Computed values

Task: estimate the r²SCAN result for Si2GeGa in Cm.
Answer: electron-phonon mass enhancement parameter λ 0.644 and average distance an electron travels between collisions at room temperature 6.281 nm

When unstrained CdCu2GeSe4 (tetragonal stannite, I-42m) is measured, the band gap is 1.2 eV (single crystal, 300 K, optical absorption).
Q: What does HSE12s give for tetragonal CdCu₂GeSe₄ (+1.6% uniaxial strain along [100])?
A: The calculated band gap is 1.1 eV.

Task: estimate the optB86b-vdW result for WZnAl2 in I-4m2.
Answer: E_f -0.1 eV/atom

Task: estimate the PET-MAD-S 1.6+D3(BJ) (machine-learned potential) result for In₂SrS₂Se₂ in Cccm.
Answer: Voigt–Reuss–Hill shear modulus 20.95 GPa, Young's modulus E in the Hill approximation 52.84 GPa, ν_VRH 0.261, longitudinal sound velocity vl (polycrystalline) 3.713 km/s, S-wave velocity of the polycrystalline material 2.111 km/s and Debye temperature from elastic constants 232.3 K